crystal, space group, system, functional, remark, theoretical energy gap [eV], expt.
orthorhombic La-Ru-Ni compound LaRuNi, #74, -, DFT-HSE06, -, 0.00, -
Ca2ThS4, Cmmm, -1.5% uniaxial strain along [001], PBE0+SOC, -, 3.96, -
orthorhombic lanthanum yttrium nickel germanide (LaYNi8Ge2), #71, -, DFT-HSE06, -, 0.00, -
trigonal lithium aluminum oxide (LiAlO2), #156, -, DFT-HSE06, -, 7.58, -
NbTa2Mo, Fm-3m, -, DFT-HSE06, -, 0.00, -
rhombohedral Ni-Au compound NiAu, #166, -, DFT-HSE06, -, 0.00, -
monoclinic barium calcium gold phosphide (BaCaAu2P2), #12, -, vdW-DF-C09, -, 0.00, -
scheelite-type LuVO4, #88, -, DD-r2SCANH, -, 4.82, LuVO4 (I41/amd): band gap = 3.76 eV (optical absorption)
Ga3PSb2, P3m1, on the lattice of Ga3PAs2, DFT-HSE06, doubtful, 0.29, -
rhombohedral AlB4N4P, #160, +3.6% [11-20]/[1-100] shear strain, mBEEF, -, 0.00, -
rhombohedral indium gallium zinc oxide (InGaZnO4), #160, -, WC, -, 1.20, InGaZnO4 (R-3m): band gap = 3.5 eV (single crystal)
monoclinic Sr2As2O2S3, #12, -, TASK, -, 1.86, -
cubic double perovskite Sr2AlTaO6, -, under uniaxial strain of -2.4% in the [001] direction, DFT-r2SCAN, -, 4.08, -
β-InSe, -, under uniaxial strain of +2% in the [1-100] direction, HSE06+D3, -, 1.11, "unstrained InSe (P63/mmc): band gap = 1.34 eV (12 K, photoluminescence)"
cubic thallium rubidium selenide (TlRbSe), #216, -, PBEsol+SOC, -, 1.13, -
triclinic calcium aluminum gallium oxide (CaAlGa3O7), #1, -, DFT-HSE06, -, 4.75, -